HSE06 predicts that Ga3AsTe3 [R3m] (3 GPa) has a density of states N(E) averaged over approximately EF ± 0.2 eV of 0.205 states/eV per atom.

PBEsol predicts that InBiSe2 [P4/mmm] has a formation energy from the elements of -0.33 eV atom⁻¹.

r2SCAN gives ordered PbS0.4Se0.2Te0.4 [I4mm] (+2% (110) biaxial strain) a lattice parameter along the a axis of 4.455 Å, a unit cell dimension c of 32.69 Å, a ρ of 7.344 g/cm³, a mean nearest-neighbor separation of 2.926 Å, a shortest Te nearest-neighbour distance of 3.088 Å and a longest center-to-vertex distance in the Te coordination polyhedron of 3.724 Å.

PBEsol predicts that Ba2MgSeO6 [Fm-3m] (-2.4% (001) biaxial strain) has a cell volume per atom of 12.2 Å3/atom.

r2SCAN gives magnesium orthogermanate [Fd-3m] (10 GPa) a cell volume per atom of 9.5 Å3/atom. As measured, Mg2GeO4 (Fd-3m) at ambient pressure has a volume of 10.01 Å³/atom (diffraction).

HSE06 predicts that CoPt2Ni8 [C2/m] (-0.5% (010) biaxial strain) has a theoretical bandgap of 0.00 eV.

PET-OMat-S (machine-learned potential) predicts that TiCrAlC [P-3m1] (remark: without LO-TO splitting) has a highest-frequency Γ mode without LO–TO splitting of 681 cm^-1.

EV93 predicts that WHf3S4Se4 [Cm] (Cm order with 50% unlike pairs) (remark: doubtful: a label or description may not fit the structure that was computed) has a density of states N(E) averaged over approximately EF ± 0.4 eV of 0.386 states/eV per atom.

PBEsol predicts that Li2Pt2Ga [Immm] has a cell volume per atom of 15.4 Å3/atom.

r2SCAN predicts that 15R-zinc monosulfide (+1.5% axial strain in the [0001] direction) has a cell volume per atom of 19.7 Å3/atom. Experimentally, unstrained ZnS (15-layer polytype, R3m) has a volume of 19.85 Å³/atom (diffraction).

Stillinger-Weber (force field) gives ordered ZnS0.5Se0.5 [Cm] a cell volume per atom of 21.4 Å3/atom.

AM05 gives monoclinic KO3Cl a formation energy from the elements of -0.77 eV atom⁻¹. When KO3Cl (P21/m) is measured, the formation enthalpy is -93.5 kcal/mol (monoclinic, 298 K).

PET-OMat-S (machine-learned potential) gives ordered In1.75Ga0.25AsBi [Pm] a cell volume per atom of 33.9 Å3/atom.

BEEF-vdW predicts that DyCu2Sn2 [I4/mmm] (remark: doubtful) has a density of states N(E) averaged over approximately EF ± 0.2 eV of 1.455 states/eV per atom.

CAM-B3LYP predicts that CsAuO [I4/mmm] has a theoretical direct band gap of 5.331 eV, a GH of 9.30 GPa, a VRH-averaged elastic modulus E of 24.81 GPa, an elastic tensor component C11 of 43.05 GPa, an elastic tensor component C12 of 16.88 GPa and an elastic tensor component C13 of 15.70 GPa.

PBEsol gives Nb4O5 [P42/nmc] (-1.6% biaxial strain in the (110) plane) a cell volume per atom of 11.4 Å3/atom. In experiments on unstrained Nb4O5 (P42/nmc), the volume is 11.83 Å³/atom (diffraction).